Calculations on CrAg7 (Fm-3m) with DFT (r2SCAN) yield a unit cell dimension a of 8.198 Å.
With hybrid DFT (HSE06), we obtain for a substitutional iridium impurity at the vanadium site in scheelite-type yttrium orthovanadate (12.5% Ir-doped) a unit cell dimension a of 5.032 Å, a unit cell dimension c of 11.20 Å, a mean distance between the dopant and its 4 nearest neighbours of 1.856 Å and a volumetric strain based on volume per atom of 0.607 %.
Calculations on TiSn₂PtS₈ (P2/m) with r2SCAN+D3(BJ) yield a unit cell dimension a of 6.230 Å, a lattice constant b of 3.568 Å and a unit cell dimension c of 11.42 Å.
With DFT-PBEsol, we obtain for a 2D form of In₈S₁₁Br a unit cell dimension a of 7.866 Å, a lattice constant b of 12.87 Å and an out-of-plane distance between the outermost atoms of 7.417 Å.
With hybrid DFT (HSE06), we obtain for Rb₃Li₂I₅ (Immm) a unit cell dimension a of 4.588 Å, a lattice constant b of 6.263 Å, a unit cell dimension c of 27.30 Å, a density ρ of 3.830 g/cm3, an average distance from each atom to its closest neighbor of 3.198 Å and a minimum nearest-neighbour distance of 2.784 Å.
With DFT (r2SCAN), we obtain for CrMn₂Si (P4/mmm) a unit cell dimension a of 2.794 Å and a unit cell dimension c of 5.488 Å.
With DFT (r2SCAN), we obtain for TiRh₂Pd (P4/mmm) a unit cell dimension a of 3.884 Å and a unit cell dimension c of 3.759 Å.
With DFT (r2SCAN), we obtain for a substitutional silver impurity at the tantalum site in trirutile nickel tantalate (12.5% Ag-doped) a unit cell dimension a of 4.714 Å, a unit cell dimension c of 9.073 Å, a mean distance between the dopant and its 6 nearest neighbours of 2.080 Å and a volumetric strain based on volume per atom of -0.708 %.
Calculations on CaPdAs₂ (P2₁/m) with DFT (r2SCAN) yield a unit cell dimension a of 4.279 Å, a lattice constant b of 4.685 Å and a unit cell dimension c of 8.589 Å.
Calculations on a substitutional strontium impurity at the calcium site in Ca₃Ag₈ (Im3̄m) (8.33% Sr-doped) with DFT (r2SCAN) yield a unit cell dimension a of 9.949 Å, a mean distance between the dopant and its 12 nearest neighbours of 3.410 Å and a volumetric strain based on volume per atom of 1.009 %.
Calculations on a substitutional nickel impurity at the copper site in Cu₆GaO₈ (I4/mmm) (1/12 substitution) with DFT (r2SCAN) yield a unit cell dimension a of 6.340 Å, a unit cell dimension c of 8.993 Å, a mean distance between the dopant and its 4 nearest neighbours of 1.830 Å and a volumetric strain based on volume per atom of -0.672 %.
Calculations on pyrite-type platinum pernitride with DFT (r2SCAN) yield a unit cell dimension a of 4.829 Å, a density ρ of 13.16 g/cm3, an average distance from each atom to its closest neighbor of 1.641 Å and a minimum nearest-neighbour distance of 1.418 Å. Experimentally, PtN2 (Pa-3) has a = 4.804 Å (synchrotron X-ray diffraction).
Calculations on a substitutional beryllium impurity at the gallium site in Ga₂S₂Te (I4₁md) (1/16 substitution) with DFT (r2SCAN) yield a unit cell dimension a of 7.106 Å, a unit cell dimension c of 10.21 Å, a mean distance between the dopant and its 4 nearest neighbours of 2.228 Å and a volumetric strain based on volume per atom of -1.164 %.
With DFT-PBEsol, we obtain for Ruddlesden–Popper Sr3Ti2O7 (I4/mmm) a unit cell dimension a of 3.890 Å and a unit cell dimension c of 20.25 Å. When it is measured, a = 3.9 Å (Ruddlesden-Popper n=2).
With r2SCAN+D3(BJ), we obtain for P substituting for S in MoSTe (Pnma) (1 in 8) a unit cell dimension a of 13.76 Å, a lattice constant b of 3.361 Å, a unit cell dimension c of 5.744 Å, a mean distance between the dopant and its 3 nearest neighbours of 2.382 Å and a volumetric strain based on volume per atom of -0.199 %.
With DFT (r2SCAN), we obtain for Ti substituting for Zr in ZrPd3Ge2 (Pmc21) (1 in 4) a unit cell dimension a of 3.681 Å, a lattice constant b of 7.870 Å, a unit cell dimension c of 6.729 Å, a mean distance between the dopant and its 13 nearest neighbours of 2.944 Å and a volumetric strain based on volume per atom of -1.399 %.
Calculations on RhIn₂ (P6̄2m) with DFT (r2SCAN) yield a unit cell dimension a of 7.399 Å, a unit cell dimension c of 3.634 Å, a density ρ of 9.617 g/cm3, an average distance from each atom to its closest neighbor of 2.772 Å and a minimum nearest-neighbour distance of 2.699 Å.
Calculations on a substitutional chlorine impurity at the oxygen site in Sr₂MgRhO₆ (R3̄) (1/18 substitution) with DFT (r2SCAN) (remark: not the ground state) yield a unit cell dimension a of 5.631 Å, a unit cell dimension c of 13.79 Å, a mean distance between the dopant and its 2 nearest neighbours of 2.402 Å and a volumetric strain based on volume per atom of 4.050 %.
Calculations on Sc₃In₂GaN₆ (Amm2) with DFT-PBEsol yield a unit cell dimension a of 4.516 Å, a lattice constant b of 4.520 Å and a unit cell dimension c of 13.43 Å.
Calculations on Fe₅Ge₃ (C2/c) with DFT (r2SCAN) yield a unit cell dimension a of 10.78 Å, a lattice constant b of 6.912 Å and a unit cell dimension c of 6.429 Å.
With DFT (r2SCAN), we obtain for In₂Ga₆P₇As (R3m) a unit cell dimension a of 3.951 Å and a unit cell dimension c of 77.75 Å.
With r2SCAN+D3(BJ), we obtain for a substitutional bromine impurity at the tellurium site (3-fold site) in hexagonal Sb₂Te (1/12 substitution) a unit cell dimension a of 4.318 Å, a unit cell dimension c of 17.67 Å, a mean distance between the dopant and its 3 nearest neighbours of 3.083 Å and a volumetric strain based on volume per atom of -0.103 %.
With hybrid DFT (HSE06), we obtain for a substitutional bismuth impurity at the magnesium site in MgVO₃ (Cmcm) (1/6 substitution) a unit cell dimension a of 5.296 Å, a lattice constant b of 10.30 Å, a unit cell dimension c of 5.217 Å, a mean distance between the dopant and its 5 nearest neighbours of 2.426 Å and a volumetric strain based on volume per atom of 2.687 %.
Calculations on a substitutional sulfur impurity at the nitrogen site (site 1 of 3) in Ti₄CrC₂N₃ (R3m) (1/12 substitution) with DFT (r2SCAN) yield a unit cell dimension a of 3.045 Å, a unit cell dimension c of 36.98 Å, a mean distance between the dopant and its 6 nearest neighbours of 2.296 Å and a volumetric strain based on volume per atom of 2.863 %.
Calculations on CrB-type scandium monosilicide with DFT (r2SCAN) yield a unit cell dimension a of 3.993 Å, a lattice constant b of 9.892 Å and a unit cell dimension c of 3.663 Å. Measurements on ScSi (Cmcm) find a = 3.988, b = 9.882, c = 3.659 Å (powder, experimental cell quoted from ICSD 42946, on the paper's own axes).
With DFT (r2SCAN), we obtain for La2Cl5At (Pm) a unit cell dimension a of 7.472 Å, a lattice constant b of 4.418 Å and a unit cell dimension c of 7.888 Å.
Calculations on ScTa₂VRu₄ (P4/mmm) with DFT (r2SCAN) yield a unit cell dimension a of 4.427 Å, a unit cell dimension c of 6.250 Å, a density ρ of 11.68 g/cm3, an average distance from each atom to its closest neighbor of 2.705 Å, a mean bond length at the V site for 8-fold coordination of 2.700 Å and a mean bond length at the Ta site for 8-fold coordination of 2.710 Å.
With DFT-PBEsol, we obtain for a substitutional cobalt impurity at the rhodium site (site 2 of 2) in RhSi₂ (C2/m) (1/12 substitution) a unit cell dimension a of 5.553 Å, a lattice constant b of 11.01 Å, a unit cell dimension c of 5.552 Å, a mean distance between the dopant and its 9 nearest neighbours of 2.395 Å and a volumetric strain based on volume per atom of -1.241 %.
Calculations on Pt₃Cu₇ (C2/m) with DFT (r2SCAN) yield a unit cell dimension a of 13.36 Å, a lattice constant b of 3.751 Å, a unit cell dimension c of 5.217 Å, a density ρ of 13.45 g/cm3, an average distance from each atom to its closest neighbor of 2.567 Å and a lattice angle β of the conventional cell of 103.3 °.
With hybrid DFT (HSE06), we obtain for SnGe₄Se₄Te (R3m) a unit cell dimension a of 4.031 Å, a unit cell dimension c of 53.44 Å, a density ρ of 5.647 g/cm3, an average distance from each atom to its closest neighbor of 2.714 Å and a minimum nearest-neighbour distance of 2.664 Å.
With DFT (r2SCAN), we obtain for Pb₃SnS₄ (Pmn2₁) a unit cell dimension a of 11.89 Å, a lattice constant b of 6.018 Å and a unit cell dimension c of 5.973 Å.
With DFT (r2SCAN), we obtain for Pt₃Ni₄ (R3m) a unit cell dimension a of 2.675 Å, a unit cell dimension c of 44.32 Å, a density ρ of 14.87 g/cm3, an average distance from each atom to its closest neighbor of 2.544 Å and a minimum nearest-neighbour distance of 2.460 Å.